Computed values

2H-CuAlO2 (P63/mmc), -2.4% biaxial strain in the (0001) plane
functional: PET-OMat-S (machine-learned potential)
volume: 10 Å^3/atom
lab value: unstrained CuAlO2 (P63/mmc): volume 9.99 Å³/atom (diffraction)

Li6SiWTe8 (P-42m), (001)-plane biaxial strain: +1.6%
functional: r2SCAN+rVV10
volume: 35 Å^3/atom

smithsonite (zinc carbonate) (R-3c), (0001)-plane biaxial strain: +1.5%
functional: DFT-PBEsol
volume: 9 Å^3/atom
lab value: unstrained ZnCO3 (R-3c): volume 9.39 Å³/atom (diffraction)

intermetallic CoPdCu (P-3m1)
functional: SevenNet-0 (machine-learned potential)
volume: 13 Å^3/atom

NbW (Pm-3m)
functional: revPBE
volume: 17 Å^3/atom

Na2CdSnTe4 (sodium cadmium tin telluride) (I-42m)
functional: MACE-MPA-0 (machine-learned potential)
volume: 32 Å^3/atom

Y3GaN4 (yttrium gallium nitride) (R-3m)
functional: AM05
volume: 13 Å^3/atom

Sr3HfTi2O9 (strontium hafnium titanium oxide) (P4/mmm), -2.4% uniaxial strain parallel to [001]
functional: DFT-r2SCAN
volume: 12 Å^3/atom